When ordered CuGa<sub>0.5</sub>Al<sub>0.5</sub>Te<sub>2</sub> [No. 82] (uniaxial [100] strain of +2.4%, laterally clamped) is calculated with PBE+D3(BJ), the calculated smallest direct gap is 0.278 eV. In the lab, CuGa0.5Al0.5Te2 (alloy, I-42d) shows a band gap of 1.45 eV (nanostructure).
When Sn3GeO4 [Cm] is calculated with HSE06@PBE, the calculated smallest direct gap is 2.554 eV.
When the strontium calcium magnesium germanide SrCa<sub>2</sub>MgGe<sub>2</sub> [No. 31] (in the SrCa<sub>2</sub>MgPb<sub>2</sub> lattice) is calculated with r2SCAN (remark: doubtful: the gap is so narrow that the bands may be crossed or inverted), the calculated smallest direct gap is 0.044 eV.
We ran r2SCAN on the strontium zirconium tin oxide Sr<sub>2</sub>ZrSnO<sub>6</sub> [No. 87] ((001)-plane biaxial strain: +2.25%, cell clamped out of plane) and found that its calculated smallest direct gap is 4.449 eV.
We ran HSE06@PBE on ordered CsAl<sub>0.5</sub>Ga<sub>0.5</sub>S<sub>2</sub> [No. 5] (ε<sub>biax</sub> = -1.2% in the (001) plane) and found that its calculated smallest direct gap is 4.368 eV.
We ran r2SCAN on CsRbTl2Cl6 [F-43m] and found that its calculated smallest direct gap is 1.768 eV.
We ran r2SCAN on InGaAl4N6 [Cm, no. 8] ([100] axis strained uniaxially by -0.75%) and found that its calculated smallest direct gap is 2.893 eV.
We ran HSE06@PBE on the lithium yttrium hafnium oxide LiYHf<sub>2</sub>O<sub>6</sub> [No. 123] and found that its calculated smallest direct gap is 4.809 eV.
We ran HSE06 on ordered Si<sub>1.5</sub>Ge<sub>1.5</sub>N<sub>4</sub> [No. 146] (uniaxial [0001] strain of +3%) and found that its calculated smallest direct gap is 4.300 eV.
When the lanthanum yttrium aluminum oxide LaYAl<sub>2</sub>O<sub>6</sub> [No. 123] (uniaxial [001] strain of +0.8%) is calculated with PBE, the calculated smallest direct gap is 3.213 eV.
We ran HSE06@PBE on ordered Ba<sub>0.5</sub>Sr<sub>0.5</sub>O [No. 123] and found that its calculated smallest direct gap is 3.877 eV.
When Au<sub>2</sub>Br<sub>2</sub>ClNa [No. 156] (under 2 GPa pressure) is calculated with HSE03, the calculated smallest direct gap is 0.852 eV.
When In2Ga2SbP3 [Cmm2] (+5.4% shear strain between [100] and [010]) is calculated with r2SCAN, the calculated smallest direct gap is 0.331 eV.
We ran HSE06@PBE on the hafnium molybdenum oxide HfMoO<sub>5</sub> [No. 12] (uniaxial [100] strain of -2.4%, laterally clamped) and found that its calculated smallest direct gap is 3.607 eV.
We ran PBEsol on C<sub>2</sub>SiTi [No. 160] (ε<sub>biax</sub> = -1% in the (0001) plane) and found that its calculated smallest direct gap is 1.335 eV.
When 3C-CSi is calculated with GW (G₀W₀@PBE), the calculated smallest direct gap is 5.619 eV. Measurements on it find a smallest direct gap of 6.0 eV (cubic, 300 K).